Simulation summary

orthorhombic Mg₃ZnCd (space group Imm2) (external pressure of 1.5 GPa) was studied in PET-OMat-S (machine-learned potential), where its average volume per atom equals 20.7 Å³/atom.
Within GGA-PBEsol, VTi3C2N2 (space group P4/mmm) is found to have a lowest Γ-point phonon frequency excluding acoustic modes (imaginary reported as negative) of 245.3 cm⁻¹.
Within PET-OMat-S (machine-learned potential), HgZn4Te5 (space group R3m) is found to have an elastic tensor component C44 of 16.24 GPa, a Poisson's ratio (Hill) of 0.301, a longitudinal wave speed cL in a polycrystal of 3.299 km s⁻¹, a transverse wave speed cT in a polycrystalline solid of 1.760 km s⁻¹ and a Debye temperature (elastic) of 186.4 K.
orthorhombic Li₃Zr₃Pd₂PtGa₃ (space group Imm2) was studied in PET-OMat-S+D3(BJ) (machine-learned potential), where its average volume per atom equals 15.3 Å³/atom.
Within optPBE-vdW, tetragonal NbRu₂In (space group I4/mmm) is found to have a D(E) averaged from about 0.4 eV below to about 0.4 eV above EF of 0.307 states/eV per atom.
Within DD-r2SCANH, La2YAlO6 (space group R-3) is found to have a calculated direct gap Eg,dir of 6.994 eV.
rhombohedral CaNiSi₂ (space group R3m) was studied in SevenNet-0 (machine-learned potential), where its formation enthalpy equals -0.59 eV per atom.
hexagonal In₂C (space group P6₃/mmc) was studied in r²SCAN, where its lowest Γ-point phonon frequency excluding acoustic modes (imaginary reported as negative) equals 39.27 cm⁻¹.
HfSiO4 (space group I41/amd) (+1.5% uniaxial strain along [001]) was studied in PBEsol+SOC, where its average volume per atom equals 10.8 Å³/atom. When unstrained HfSiO4 (I41/amd) is measured, the volume is 10.73 Å³/atom (diffraction).
Within HSE, TiNbNi2Zn2 (space group P-3m1) (at 20 GPa) (remark: without LO-TO splitting) is found to have a highest-frequency Γ mode without LO–TO splitting of 355 cm⁻¹.
Within vdW-DF, trigonal BaLaZn₂Ge₂ (space group P-3m1) is found to have a D(E) averaged from about 0.2 eV below to about 0.2 eV above EF of 0.500 states/eV per atom.
Within SOGGA, YRh4P3 (space group P4/mmm) is found to have a formation enthalpy of -1.07 eV per atom.